Computed values

At the PET-OMat-S (machine-learned potential) level, Ba2FeTaO6 (space group P4/mmm) shows an elastic constant C44 of 96.51 GPa.

According to PET-OMAD-S (machine-learned potential), La3Ag3Si2Ge (space group P-6) ((0001) biaxial strain, ε = -0.5%) has an energy relative to the unstrained cell of 0.263 meV/atom and a mean in-plane stress, positive in tension of -0.392 GPa.

At the DFT (PBE) level, BiGa4AlN6 (space group P3m1) shows a volume of 12.9 Å³/atom.

At the DFT (PBE) level, KLaTi2O6 (space group Amm2) shows a lattice constant a of 7.869 Å, a lattice constant b of 5.584 Å, a lattice constant c of 5.600 Å, a density of 4.990 g/cm³, a mean distance to the nearest neighbour of 2.072 Å and a shortest distance from O to its first shell of neighbours of 1.901 Å.

At the MACE-MPA-0 (machine-learned potential) level, Ru2NiCu3 (space group P-3m1) shows a shear modulus (Hill average) of 70.05 GPa, a Young's modulus (Hill average) of 186.9 GPa, an elastic constant C11 of 319.9 GPa, an elastic constant C12 of 157.8 GPa, an elastic constant C13 of 114.6 GPa and an elastic constant C33 of 285.4 GPa.

According to DFT-LDA, a sheet of CrSBr has a lattice constant a of 3.442 Å, a lattice constant b of 4.605 Å, a mean distance to the nearest neighbour of 2.375 Å and a height between the outermost atoms of 5.539 Å.

At the PET-OMat-S (machine-learned potential) level, CoPtGeSi (space group Pm) shows a formation energy of -0.44 eV/atom.

According to r2SCAN meta-GGA, TlScS2 (space group P6_3/mmc) ((0001) biaxial strain, ε = +2%) has a mean electronic relative permittivity of 7.976 and a long-wavelength refractive index (mean over directions) of 2.824.

At the DFT (PBEsol) level, BaAu2PAs (space group I4mm) shows a formation energy of -0.51 eV/atom.

According to DFT (PBE), ScInAl4N6 (space group Cm) (-3% biaxial strain in the (001) plane) has a longest distance from N to its first shell of neighbours of 2.192 Å and a strain normal to the (001) plane of 2.223 %.

As measured, unstrained WSe2 (P63/mmc) has a bulk modulus of 72 GPa. At the rVV10 level, WSe2 (space group P63/mmc) (on the lattice of WS2) shows a bulk modulus of 114 GPa.

According to DFT (PBE), Lu5Co19B6 (space group P6/mmm) has a lattice constant a of 4.959 Å and a lattice constant c of 16.54 Å.

At the GFN1-xTB (tight binding) level, GeSi7C8 (space group P3m1) (+0.75% shear strain between [1-100] and [0001]) shows a theoretical band gap of 2.52 eV.

According to MACE-MPA-0 (machine-learned potential), Mg4SeTe3 (space group P-4m2) ((100) biaxial strain, ε = +1.5%) (remark: without LO-TO splitting) has a highest zone-center phonon of 272 cm-1.

According to r2SCAN meta-GGA, rock-salt MgSe (remark: without LO-TO splitting) has a highest zone-center phonon of 183 cm-1.

At the PBE+D3(BJ) level, WMoSe4 (space group P-6m2) ((0001) biaxial strain, ε = +3.6%) (remark: without LO-TO splitting) shows a highest zone-center phonon of 337 cm-1.

According to DFT (PBE), fluorite SiO2 has an energy relative to the C2 structure of 1231 meV/atom.

At the DFT (PBE) level, Hf3SnO8 (space group Pmm2) (+2% axial strain in the [100] direction) shows a longest distance from Hf to its first shell of neighbours of 2.075 Å and a mean transverse strain of -0.727 %.

According to EAM (force field), Pt3PdFe3 (space group R3) has a volume of 13.1 Å³/atom.

According to DFT (PBEsol), InGa4Sb5 (space group R3m) has a lattice constant a of 4.381 Å, a lattice constant c of 53.72 Å, a density of 5.595 g/cm³, a mean distance to the nearest neighbour of 2.661 Å, a shortest distance from Ga to its first shell of neighbours of 2.641 Å and a longest distance from Ga to its first shell of neighbours of 2.670 Å.

When BaTiO3 (P4mm) at ambient pressure is measured, the volume is 12.86 Å³/atom (diffraction). At the MACE-MPA-0 (machine-learned potential) level, tetragonal perovskite BaTiO3 (at 4 gigapascals) shows a volume of 13.0 Å³/atom.

According to DFT (PBEsol), Si5Ge2Sn3 (space group Cm) ((001) biaxial strain, ε = +1%) has a theoretical band gap of 0.00 eV.

At the MACE-MPA-0 (machine-learned potential) level, Fe3Ag3Sb2 (space group P4mm) shows an elastic constant C44 of 14.40 GPa.

According to PBE0@PBE, a free-standing 2D crystal of SnMgO2 has a theoretical smallest direct gap of 3.823 eV.

Experiment gives unstrained AgBr (Fm-3m) a hole mass of 1.11 m_e (weighted average). According to GLLB-SC, AgBr (space group Fm-3m) (keeping the AgCl lattice) has a hole mass (harmonic mean over directions) of 0.509 m_e.

According to PET-OMAD-S (machine-learned potential), cubic LaAlO3 (-2% axial strain in the [110] direction) has an energy relative to the unstrained cell of 4.907 meV/atom and a uniaxial stress, positive in tension of -7.423 GPa.

At the DFT (PBE) level, BaCaOSe (space group P4/mmm) (remark: doubtful) shows a hole mass (harmonic mean over directions) of 1.116 m_e.

According to SevenNet-0 (machine-learned potential), Ba2ZnB6O12 (space group R-3) (remark: without LO-TO splitting) has a highest zone-center phonon of 1483 cm-1.

At the GLLB-SC level, GaAlN2 (space group P3m1) shows a theoretical smallest direct gap of 4.309 eV.

At the revPBE level, HfTiSi2 (space group Pmmm) shows a density of states within about 0.2 eV of the Fermi level of 0.514 states/eV per atom and a mean Fermi velocity of 4.366 10⁵ m/s.

At the SevenNet-0 (machine-learned potential) level, Hg2STe (space group Cm) shows a volume of 31.9 Å³/atom.

According to DFT-LDA, Mn2CoPd (space group P4/mmm) has a density of states within about 0.2 eV of the Fermi level of 0.745 states/eV per atom, a mean Fermi velocity of 2.914 10⁵ m/s, a spin polarisation near the Fermi level of 36.46 % and a largest spin moment on one atom of 3.237 μB.